DFT results

crystal, space group, measured, functional, remark, V/N [Å^3/atom]
cubic MnPd₂Sn, "Fm3̄m, #225", volume = 16.25 Å³/atom (diffraction), revPBE+D3, -, 15.7
monoclinic KPb₂Cl₅ (potassium lead chloride), "P2₁/c, #14", volume = 27.44 Å³/atom (diffraction), vdW-DF3-opt2, it relaxed far from the starting structure, 27.0
Ni3V2O8, Cmce, volume = 10.74 Å³/atom (diffraction), vdW-DF-cx, -, 10.4
spinel LiO₄Ti₂, "Fd3̄m, #227", volume = 10.55 Å³/atom (diffraction), B3LYP, -, 10.9
SrBi2O6, P-31m, volume = 15.77 Å³/atom (diffraction), r2SCAN+D3, -, 15.8
orthorhombic InKO₆Te₂, "Pnma, #62", "volume = 16.01 Å³/atom (298 K, diffraction)", optB86b-vdW, -, 15.9
Pb5Ge3O11, P3, volume = 16.76 Å³/atom (diffraction), SCAN, -, 17.1
celestine (strontium sulphate), -, volume = 12.78 Å³/atom (diffraction), B3LYP, -, 13.4
orthorhombic Cu₃K₃S₇Th₂, "Cmcm, #63", "Cu3K3S7Th2 (Pbcn): volume = 23.32 Å³/atom (273 K, diffraction)", SCAN, -, 23.4
Heusler AlMn₂V, -, -, PBE0, -, 15.1
monoclinic CrCl₃ (chromic chloride), "C2/m, #12", CrCl3 (P3212): volume = 22.60 Å³/atom (diffraction), BEEF-vdW, -, 24.6
3C-metallic silver, -, volume = 16.87 Å³/atom (diffraction), revPBE+D3, -, 16.5
K2CuIn3Se6, C2/c, "volume = 28.88 Å³/atom (293 K, diffraction)", HSE06 hybrid DFT, -, 30.0
L12 IrMn₃, -, -, r2SCAN meta-GGA, -, 13.9
Bi2Hg3S2Cl8, C2/m, "volume = 26.40 Å³/atom (293 K, diffraction)", MS2, -, 27.2
rock-salt magnesium monosulfide, "Fm3̄m, #225", volume = 17.61 Å³/atom (diffraction), revPBE, -, 18.3